LiTlBr2 (Cmcm)
functional: DFT (LDA)
volume: 26.9 Å^3/atom

ordered In$_{0.2}$Ga$_{0.2}$Al$_{0.6}$Sb (R3m, #160)
functional: r2SCAN+rVV10
volume: 30.1 Å^3/atom

VSn (R-3m, #166)
functional: PET-OMAD-S (machine-learned potential)
formation energy from the elements: 0.23 eV atom⁻¹

SrWO$_4$ (P2/c, #13)
functional: HSE06+BSE
exciton binding energy (lowest direct state): 1.628 eV
photon energy of the first optically allowed exciton resonance: 3.525 eV
589 nm refractive index with excitonic contributions included: 2.042
observed: SrWO4 (scheelite, I41/a): refractive index = 1.9267 (single crystal, at 435.8 nm, in the basal plane, minimum deviation prism)

Ca$_2$V$_2$O$_7$ (C2/m, #12)
functional: DFT-PBEsol
bulk elastic modulus: 77 GPa

Ba$_2$CaWO$_6$ (I4/m, #87)
functional: DFT (LDA)
volume: 14.2 Å^3/atom
observed: volume = 14.76 Å³/atom (diffraction)

CaLa2Mg (P4mm), on the lattice of CaLa2Zn
functional: HISS
calculated band-gap energy: 0.00 eV

Cu$_2$IrZn (P4/mmm, #123)
functional: r2SCAN+SOC
formation energy from the elements: -0.10 eV atom⁻¹

LaPt3Al2 (P6/mmm)
functional: DFT-PBEsol
DOS near E$_F$ (about ±0.2 eV): 0.344 states/eV per atom
intraband plasma frequency ω$_p$ (isotropic average): 5.571 eV
ab-plane unscreened plasma frequency: 3.656 eV
unscreened plasma frequency along c: 8.147 eV
orientationally averaged ρλ figure of merit: 13.04 10⁻¹⁶ Ω m²
ρ$_{0λ}$ within the basal plane: 26.03 10⁻¹⁶ Ω m²

NaCdP (F-43m, #216), on the lattice of NaCdAs
functional: LC-ωPBE
calculated minimum direct energy gap: 4.991 eV

YAlN$_2$ (P3m1, #156), -1.5% uniaxial strain along [1-100]
functional: DFT-r2SCAN
E$_{strain}$: 1.456 meV atom⁻¹
uniaxial stress σ (positive in tension): -2.074 GPa

Zr$_6$MoSn (Pm-3, #200)
functional: DFT-r2SCAN
DOS near E$_F$ (about ±0.2 eV): 1.559 states/eV per atom